According to r²SCAN, CrVO4-type FePO<sub>4</sub> (spins ferromagnetic) has a V/N of 10.8 Å^3/atom. When FePO4 (P3121) is measured, the volume is 13.94 Å³/atom (diffraction).

According to MACE-MPA-0 (machine-learned potential), PtPdSi2 [P21/m] has a V/N of 15.0 Å^3/atom.

According to revPBE, C54 TiSi<sub>2</sub> [Fddd] has a V/N of 14.3 Å^3/atom. Measurements on it find a volume of 14.14 Å³/atom (diffraction).

According to GGA-PBEsol, ordered Ga<sub>0.5</sub>Al<sub>0.5</sub>P<sub>0.5</sub>Sb<sub>0.5</sub> [P3m1] has a V/N of 24.5 Å^3/atom.

At the PBE+D3(BJ) level, AlB<sub>3</sub>As<sub>4</sub> [Imm2] shows a V/N of 19.0 Å^3/atom.

According to SevenNet-l3i5+D3(BJ) (machine-learned potential), ordered LiTa<sub>0.5</sub>Nb<sub>0.5</sub>O<sub>3</sub> [R-3] has a V/N of 10.8 Å^3/atom.

At the PET-OMAD-S (machine-learned potential) level, Cs<sub>2</sub>CuScBr<sub>6</sub> [P4/mmm] shows a V/N of 30.5 Å^3/atom.

According to DFT-LDA, cubic SrTiO<sub>3</sub> [Pm-3m] (-2% biaxial strain in the (111) plane) has a V/N of 11.2 Å^3/atom. In the lab, unstrained SrTiO3 (Pm-3m) shows a volume of 11.91 Å³/atom (diffraction).

At the GGA-PBEsol level, Sr2HfTiO6 [I4/m] (-1.5% biaxial strain in the (001) plane) shows a V/N of 12.4 Å^3/atom.

According to GGA-PBE, Hf3ZrO8 [P-42m] (-0.5% uniaxial strain along [001]) has a V/N of 11.3 Å^3/atom.

At the r²SCAN level, CsTlCl3 [Fm-3m] shows a V/N of 34.8 Å^3/atom.

At the GGA-PBEsol level, AgBiO<sub>2</sub> [P4mm] shows a V/N of 14.9 Å^3/atom.

According to GGA-PBE, YFe<sub>4</sub>P<sub>2</sub> [P4<sub>2</sub>/mnm] has a V/N of 12.7 Å^3/atom.

According to DFT-LDA, GeY<sub>2</sub>Sb<sub>2</sub>Te<sub>7</sub> [P3m1] (+1.5% biaxial strain in the (0001) plane) has a V/N of 31.0 Å^3/atom.

At the GGA-PBE level, YHfCoNi [Pmc2<sub>1</sub>] (+2.4% uniaxial strain along [100]) shows a V/N of 17.8 Å^3/atom.

At the PET-MAD-S 1.6 (machine-learned potential) level, WTiSi<sub>2</sub> [Pmm2] shows a V/N of 14.5 Å^3/atom.

At the GGA-PBEsol level, karelianite (V<sub>2</sub>O<sub>3</sub>) (-2.4% uniaxial strain along [0001]) shows a V/N of 9.3 Å^3/atom. When unstrained V2O3 (R-3c) is measured, the volume is 9.91 Å³/atom (diffraction).

According to GGA-PBE, Al<sub>2</sub>NbC<sub>3</sub> [Immm] has a V/N of 10.4 Å^3/atom.

At the GGA-PBEsol level, ZrTeSe<sub>5</sub> [Amm2] shows a V/N of 32.0 Å^3/atom.

At the GGA-PBE level, IrAl [P6<sub>3</sub>/mmc] shows a V/N of 16.0 Å^3/atom.

At the PET-MAD-S 1.6 (machine-learned potential) level, Sn<sub>3</sub>Sb<sub>5</sub> [P4mm] shows a V/N of 30.6 Å^3/atom.

At the EAM (force field) level, TaAl<sub>2</sub> [Fm-3m] shows a V/N of 21.8 Å^3/atom.

At the PW91 level, TiSiO4 [I-4] shows a V/N of 21.0 Å^3/atom.

According to PBE+D3(BJ), TiSeS [P-3m1] has a V/N of 19.1 Å^3/atom.

At the MACE-MPA-0+D3(BJ) (machine-learned potential) level, ScNbO4 [P-4m2] (at 6 GPa) shows a V/N of 10.3 Å^3/atom.

At the MACE-MPA-0 (machine-learned potential) level, ordered Sc<sub>0.25</sub>In<sub>0.5</sub>Ga<sub>0.25</sub>N [C2/m] shows a V/N of 11.8 Å^3/atom.

According to GFN1-xTB (tight binding), GeSi3 [P3m1] has a V/N of 22.6 Å^3/atom.

According to PET-OMAD-S (machine-learned potential), VNbMo2 [P2/m] has a V/N of 15.2 Å^3/atom.

At the MACE-MPA-0 (machine-learned potential) level, Li<sub>5</sub>SbO [F-43m] shows a V/N of 17.2 Å^3/atom.

At the GGA-PBE level, ordered HgS<sub>0.4</sub>Se<sub>0.6</sub> [I-4m2] shows a V/N of 29.2 Å^3/atom.

According to GGA-PBE, Rh [Fm-3m] has a V/N of 14.0 Å^3/atom. Experiment gives it a volume of 13.75 Å³/atom (diffraction).

According to r²SCAN, LiBiO<sub>2</sub> [R-3m] has a V/N of 13.4 Å^3/atom. Experiment gives LiBiO2 (Ibam) a volume of 14.51 Å³/atom (diffraction).